{"compound": "Al₅Ir₃Pt₂", "space_group": "P4/mmm, No. 123", "method": "r2SCAN", "lattice constant a [Å]": 2.930, "lattice constant c [Å]": 16.14, "density [g/cm³]": 13.21, "mean distance to the nearest neighbour [Å]": 2.616, "shortest distance from Pt to its first shell of neighbours [Å]": 2.664, "longest distance from Pt to its first shell of neighbours [Å]": 3.349}
{"compound": "Cr₂Mo₃", "space_group": "P4/mmm, No. 123", "system": "+1.2% [001] uniaxial strain", "method": "OFR2", "density of states within about 0.2 eV of the Fermi level [states/eV per atom]": 0.613, "energy relative to the unstrained cell [meV/atom]": 2.295, "uniaxial stress, positive in tension [GPa]": 4.514}
{"compound": "BaRhO6Cl", "space_group": "P312", "method": "r2SCAN", "remark": "doubtful: two programs disagree under PBEsol", "formation energy [eV/atom]": -0.78}
{"compound": "InAu2Bi", "space_group": "Pmma", "method": "PBEsol", "density of states within about 0.4 eV of the Fermi level [states/eV per atom]": 0.387, "energy relative to the Pmmn order [meV/atom]": 24.70}
{"compound": "ScSbGa2O6", "space_group": "R3", "system": "on the lattice of ScSbIn2O6", "method": "HSE06", "computed band gap [eV]": 3.13}
{"compound": "Cd₃Se₂Te", "space_group": "P3m1, No. 156", "method": "HSEsol", "computed band gap [eV]": 0.82}
{"compound": "BaLi2SiS3Se", "space_group": "P1", "method": "MACE-MPA-0 (machine-learned potential)", "shear modulus (Hill average) [GPa]": 20.94, "Young's modulus (Hill average) [GPa]": 53.87, "Poisson's ratio (Hill average)": 0.286, "longitudinal speed of sound in a polycrystal [km/s]": 4.684, "transverse speed of sound in a polycrystal [km/s]": 2.562, "elastic Debye temperature [K]": 298.8}
{"compound": "Li4WO5", "space_group": "I4", "method": "PBEsol", "formation energy [eV/atom]": -2.24}
{"compound": "Mg₂SnY₃", "space_group": "P-3m1, No. 164", "method": "HSE06", "density of states within about 0.2 eV of the Fermi level [states/eV per atom]": 0.459}
{"compound": "K4NiPdS4", "space_group": "C2/m", "system": "-3.6% biaxial strain in the (001) plane, other dimensions held", "method": "PBEsol", "computed smallest direct gap [eV]": 1.072}
{"compound": "TiCo2IrSi5", "space_group": "P3m1", "method": "HSE06", "density of states within about 0.2 eV of the Fermi level [states/eV per atom]": 0.339}
{"compound": "Si", "space_group": "Ia-3", "method": "LC-ωPBE", "volume [Å³/atom]": 17.7, "lab value": "volume = 18.26 Å³/atom (diffraction)"}
{"compound": "SeW₂", "space_group": "C2/m, No. 12", "method": "r2SCAN", "lattice constant a [Å]": 13.15, "lattice constant b [Å]": 3.234, "lattice constant c [Å]": 10.28, "density [g/cm³]": 13.59, "mean distance to the nearest neighbour [Å]": 2.626, "β of the conventional cell [°]": 91.76}
{"compound": "C₂SnTa₄Zn", "space_group": "P-6m2, No. 187", "method": "r2SCAN", "density of states within about 0.2 eV of the Fermi level [states/eV per atom]": 0.504}
{"compound": "Ba₆O₂PbSc", "space_group": "P4/mmm, No. 123", "system": "P4/mmm ordered phase, 33% dissimilar pairs", "method": "PET-OMat-S (machine-learned potential)", "energy relative to the Fm-3m order [meV/atom]": -9.531}
{"compound": "C₁₂H₁₀Cl₂ZnN₂O₄", "space_group": "P-1, No. 2", "method": "r2SCAN+D3(BJ)", "computed smallest direct gap [eV]": 2.940}
{"compound": "hcp Ru", "system": "-0.75% [11-20] uniaxial strain", "method": "PBEsol", "computed band gap [eV]": 0.00, "lab value": "unstrained Ru (hexagonal, P63/mmc): band gap = 0 eV (a metal, no gap)"}
{"compound": "TiMo", "space_group": "Pmmn", "method": "r2SCAN", "density of states within about 0.2 eV of the Fermi level [states/eV per atom]": 0.896, "shear modulus (Hill average) [GPa]": 71.95, "Young's modulus (Hill average) [GPa]": 189.8, "Poisson's ratio (Hill average)": 0.319, "longitudinal speed of sound in a polycrystal [km/s]": 6.042, "transverse speed of sound in a polycrystal [km/s]": 3.114}
{"compound": "ordered Sr₅N₂Se₀.₅S₁.₅", "space_group": "P1, No. 1", "system": "ε_biax = -2% in the (010) plane", "method": "HSE06", "longest distance from S to its first shell of neighbours [Å]": 3.137, "strain normal to the (010) plane [%]": 1.083}
{"compound": "Ni3AuCu2Sn2", "space_group": "Amm2", "system": "+3% uniaxial strain along [001]", "method": "r2SCAN", "lattice constant a [Å]": 4.247, "lattice constant b [Å]": 5.573, "lattice constant c [Å]": 9.647, "density [g/cm³]": 10.73, "mean distance to the nearest neighbour [Å]": 2.591, "shortest distance from Cu to its first shell of neighbours [Å]": 2.494}
{"compound": "AlO₃Si", "space_group": "P-31m, No. 162", "system": "uniaxial ε_[1-100] = +2%, ε_⊥ = 0", "method": "AM05", "computed band gap [eV]": 5.14}
{"compound": "Bi₂PdU", "space_group": "P4/nmm, No. 129", "method": "PBEsol+SOC", "net magnetic moment [μB/atom]": 0.00}
{"compound": "beta-Co", "system": "-1% [001] uniaxial strain", "method": "LDA", "net magnetic moment [μB/atom]": 1.49, "lab value": "unstrained Co (fcc, Fm-3m): saturation moment per atom = 1.7 μB (approximate value)"}
{"compound": "Fe₂Mn₅Pt₇", "space_group": "P4/mmm, No. 123", "method": "PBEsol+DMFT", "remark": "not the ground state", "largest lasting moment of a d shell in the paramagnet [μB]": 3.952, "largest instantaneous moment of a d shell [μB]": 4.054}
{"compound": "AgInTe2", "space_group": "I-42d", "method": "PBEsol+D3", "formation energy [eV/atom]": -0.20, "lab value": "formation enthalpy = -115 kJ/mol (at 298 K, by electromotive force measurements)"}
{"compound": "Au₂Ge₂U", "space_group": "I4/mmm, No. 139", "method": "HSE06", "remark": "not the ground state", "density of states within about 0.2 eV of the Fermi level [states/eV per atom]": 0.219, "spin polarisation near the Fermi level [%]": 17.78, "largest spin moment on one atom [μB]": 2.696}
{"compound": "NaScTe₂", "space_group": "P6₃/mmc, No. 194", "method": "SevenNet-0 (machine-learned potential)", "volume [Å³/atom]": 29.7}
{"compound": "O₁₂PtRuSr₈", "space_group": "R-3, No. 148", "method": "PBEsol", "formation energy [eV/atom]": -2.40}
{"compound": "AlCoS₇Y₃", "space_group": "P6₃, No. 173", "method": "PBEsol", "formation energy [eV/atom]": -1.63}
{"compound": "Mg₆Sc₅Zr₃", "space_group": "Amm2, No. 38", "system": "Amm2 ordered phase, 25% dissimilar pairs", "method": "r2SCAN", "formation energy [eV/atom]": -0.05}
{"compound": "Ni5GaSi", "space_group": "P4/mmm", "method": "PBEsol", "computed band gap [eV]": 0.00}
{"compound": "Ag₃CuS₈Si₂Zn₂", "space_group": "P1, No. 1", "method": "B1WC", "computed band gap [eV]": 2.43}